DFT results

Formula, Symmetry, System, Theory, Remark, Result, lab value
RuIn3, P42/mnm, -, AM05, -, formation energy from the elements -0.14 eV/atom, -
K4Ge(P2S6)2, C2/c, -, r2SCAN-L, -, calculated electronic band gap 2.29 eV, K4Ge(P2S6)2 (monoclinic): band gap = 3.0 eV (single crystal)
tetragonal scheelite BVO, "I4₁/a, no. 88", -, HSEsol, -, cell volume per atom 12.3 Å^3/atom, BiVO4 (Pbcn): volume = 13.44 Å³/atom (diffraction)
Tl₂Hg₃S₄, "C2/c, no. 15", -, revPBE+D3, -, cell volume per atom 25.2 Å^3/atom, "volume = 25.07 Å³/atom (293 K, diffraction)"
CsCl-type rhodium aluminide, -, -, PBE+D3, -, lattice constant a 2.968 Å, a = 2.981 Å (B2)
ReSi (rhenium monosilicide), "P2₁3, no. 198", -, vdW-DF-cx, -, lattice constant a 4.772 Å, a = 4.775 Å (powder)
LiMnPO₄ (lithium manganese phosphate), "Pnma, no. 62", -, HSE06+D3, D3 may have made this false, lattice constant a 10.388 Å; b-axis length 6.051 Å; c 4.684 Å, "a = 10.46, b = 6.1, c = 4.744 Å (diffraction, on the paper's own axes)"
K2Si2O5, Cc, -, PBE0, -, calculated electronic band gap 6.85 eV, -
zircon-type lutetium orthovanadate, "I4₁/amd, no. 141", -, revPBE+D3, the highest of several in any direction, zone-center LO phonon frequency 943 cm^-1, -
gray tin (tin), -, -, vdW-DF-cx, -, shear modulus of a randomly oriented polycrystal 21.2 GPa; tensile modulus (isotropic) 54.2 GPa; Poisson's ratio of a randomly oriented polycrystal 0.278; C11 60.3 GPa; C12 30.9 GPa; C13 30.9 GPa, "C11 = 69 GPa (inelastic neutron scattering), C12 = 29 GPa (diamond); Sn (I41/amd): Young's modulus = 45 GPa (approximate); Sn (tetragonal, I41/amd): shear modulus = 20.4 GPa (polycrystal), Poisson's ratio = 0.33 (298 K)"
lillianite (Pb₃Bi₂S₆), -, -, r2SCAN+D3, -, K0 53 GPa, -
Na₆Si₃OS₈, "P2₁/c, no. 14", at the r²SCAN equilibrium geometry, DD-RSH-CAM, -, calculated electronic band gap 5.88 eV, Na6Si3OS8 (monoclinic): band gap = 3.57 eV